DFT results

Within PBEsol, hcp cadmium metal (-0.75% biaxial strain in the (10-10) plane) is found to have a resistivity at 300 K of 7.4 μΩ cm. In experiments on unstrained Cd (P63/mmc), the resistivity is 6.83 μΩ cm (273 K).
TiTa2NbN4 in I-4m2 was studied in PBEsol, where its density of states within about 0.2 eV of the Fermi level equals 0.443 states/eV per atom.
B11 ZrAg in P4/nmm, No. 129 was studied in PBE, where its density of states within about 0.2 eV of the Fermi level equals 0.578 states/eV per atom and its mean Fermi velocity equals 4.823 10⁵ m/s.
orthorhombic W2IrCu in Pmm2, No. 25 was studied in r²SCAN, where its bulk modulus equals 303 GPa.
trigonal VZr2N3 in P-3m1, No. 164 was studied in PET-OMat-S (machine-learned potential) (remark: without LO-TO splitting), where its highest zone-center phonon equals 515 cm-1.
Within HSE06, SnZrSe4 in I-4 is found to have a computed smallest direct gap of 1.804 eV.
Within GW (G₀W₀@PBE), c-boron arsenide (-1.5% biaxial strain in the (001) plane) is found to have a computed band gap of 1.49 eV. When unstrained BAs (cubic (zinc blende), F-43m) is measured, the band gap is 1.82 eV (single crystal, 300 K, UV-visible absorption).
Within PBEsol, rhombohedral Ti2MoB6 in R-3m, No. 166 is found to have a bulk modulus of 288 GPa.
cubic B4Sb3P in P-43m, No. 215 was studied in PBEsol, where its longitudinal speed of sound in a polycrystal equals 6.605 km/s, its transverse speed of sound in a polycrystal equals 4.125 km/s and its elastic Debye temperature equals 535.6 K.
Within PW91, rhombohedral ordered Mg0.5Zn0.5O in R-3m, No. 166 (remark: doubtful: it includes the strain energy of another functional's geometry) is found to have a formation energy of -2.04 eV/atom.
Within PET-MAD-S 1.6 (machine-learned potential), tetragonal GaCu2 in I4/mmm, No. 139 (on the lattice of ScCu2) is found to have an elastic constant C11 of 48.87 GPa, an elastic constant C12 of 48.97 GPa, an elastic constant C13 of 47.56 GPa, an elastic constant C33 of 87.62 GPa and an elastic constant C44 of 40.18 GPa.
Within PBEsol, B2 ZrRu in Pm-3m (remark: without LO-TO splitting) is found to have a highest zone-center phonon of 190 cm-1.
zinc-blende CdSe in F-43m (+2.4% biaxial strain in the (001) plane) was studied in PET-MAD-S 1.6 (machine-learned potential), where its volume equals 29.2 Å³/atom. Measurements on unstrained CdSe (P63mc) find a volume of 28.05 Å³/atom (diffraction).
zinc-blende GaAs in F-43m (-1% uniaxial strain along [110]) was studied in PBE, where its volume equals 23.6 Å³/atom. As measured, unstrained GaAs (F-43m) has a volume of 22.59 Å³/atom (diffraction).
LaYO3 in P3m1 (at 1.5 GPa) was studied in PBE0, where its computed smallest direct gap equals 6.734 eV.
Within r²SCAN, tetragonal CaZnO2 in I4_1/amd, No. 141 is found to have an electron effective mass of 0.35 m_e.